[r2SCAN+U+rVV10] wolframite-type nickel tungstate: maximum local magnetic moment = 1.70 μ_B, magnetization = 0.00 T, energetic preference for ferromagnetism over the lowest-lying alternative ordering = -8 meV per magnetic atom [lab value: ordered moment = 2.25 μB (for Ni, by neutron diffraction, on a single crystal)]
[HSE06 with spin-orbit coupling] Cu3AsO4 (I-42m, #121): E_g,dir − E_g (HSE06+SOC) = 0.09 eV, spin–orbit lowering of the HSE06 gap E_g = 0.04 eV
[r2SCAN+rVV10] gunningite (ZnSO4·H2O): modulus of rigidity = 26 GPa, E-modulus = 69 GPa
[r2SCAN] Rh6CuGa5 (Cmmm, #65): modulus of rigidity = 89 GPa, E-modulus = 234 GPa
[the RPA on formation and cohesion (on r2SCAN's orbitals)] In2Sb2Te5 (P-3m1, #164) (remark: from fcc In): E_f (RPA) = -0.166 eV atom⁻¹
[r2SCAN+DMFT at 600 K with a fixed double counting] Ti2GaC MAX phase: percentage of magnetic-ion-derived states at the poorer edge of the DMFT gap E_g, reported as 0 if E_g is zero or set by a wide band = 0.00 %
[r2SCAN] Sr4H7 (Pm) (remark: the magnetic order is undecided): maximum local magnetic moment = 0.04 μ_B, magnetization = 0.06 T
[HSE06] Ag3MnCl6 (P21/c, #14): V/N = 24.3 Å^3/atom
[r2SCAN] arsenopyrite-type RuSbTe (P21/c, #14) (remark: the crystal is unstable): decomposition energy for release of solid Sb = 0.49 eV per Sb atom
[r2SCAN] Ba3Sb2O8 (R-3m, #166), (0001) surface plane: E_surf = 0.67 J/m²
[r2SCAN+DMFT at 600 K with a fixed double counting, paramagnetic] Mn6CoRu (P4/mmm, #123), double counting: fixed, bands: r2scan, kelvin: 600: DMFT gap in the paramagnetic phase = 0.0 eV, maximum persistent local moment μ_loc (one Cartesian component, paramagnetic DMFT) = 3.19 μ_B, largest instantaneous local magnetic moment along one axis from DMFT = 3.45 μ_B
[r2SCAN] Ca3Au2Ge3 (Cmcm, #63): ΔH_f = -0.76 eV atom⁻¹
[r2SCAN] CoF3 (cobalt trifluoride) (R-3c, #167), (10-10) surface plane: E_surf = 0.52 J/m²
[r2SCAN+rVV10] NdGa3(BO3)4 (neodymium gallium borate) (R32, #155) (remark: 4f levels left out): calculated bandgap = 5.48 eV
[r2SCAN] MgAl2Ge2 (P-3m1, #164): ΔH_f = -0.13 eV atom⁻¹
[r2SCAN+rVV10] Al2BiSb (I-42d, #122), (211) surface plane: E_surf = 0.73 J/m²
[HSE06] Cu2AlBO4 (I-4, #82): calculated E_g (direct) = 2.33 eV
[r2SCAN] Sc6Fe2In (Immm, #71): modulus of rigidity = 36 GPa, E-modulus = 92 GPa
[r2SCAN] YZr4N4 (I4/m, #87), (100) surface plane: E_surf = 1.86 J/m²
[diffusion Monte Carlo on cohesion (with LDA's fixed nodes, against r2SCAN+rVV10)] KNa2YBr6 (R3, #146): ΔE_coh (DMC − DFT) = 0.01 eV atom⁻¹
[r2SCAN] Y3ONS2 (C2/m, #12): V/N = 19.4 Å^3/atom
[r2SCAN] K2NaAlAs2 (Ibam, #72): V/N = 27.1 Å^3/atom
[r2SCAN+rVV10] Sc2Te3 (scandium(III) telluride) (Immm, #71): magnetic moment per atom = 0.00 μB per atom
[HSE06] Al2SiSe (I-42d, #122): calculated E_g (direct) = 1.97 eV, calculated E_g^SOC = 1.77 eV
[r2SCAN] Tb2Rh3Ga5 (Ibam, #72), (101) surface plane: work function = 3.97 eV
[r2SCAN+D4] P4O3S6 (P21/m, #11), (021) surface plane: E_surf = 0.12 J/m²
[r2SCAN] TiCoPt (Cmcm, #63), (111) surface plane: E_surf = 2.13 J/m²
[r2SCAN] Fe3Rh (P-6m2, #187): calculated bandgap = 0.00 eV
[r2SCAN] KScP2O7 (P21/c): V/N = 14.2 Å^3/atom [lab value: volume = 14.15 Å³/atom (293 K, diffraction)]
[r2SCAN+U+rVV10] CrTcOF5·4H2O (P21, #4): maximum local magnetic moment = 2.25 μ_B, magnetization = 0.00 T, energetic preference for ferromagnetism over the lowest-lying alternative ordering = -98 meV per magnetic atom
[r2SCAN] chalcopyrite beryllium silicon nitride (I-42d, #122): modulus of rigidity = 188 GPa, E-modulus = 447 GPa
[HSE06] Mg6SiO8 (Fm-3m, #225): calculated bandgap = 6.90 eV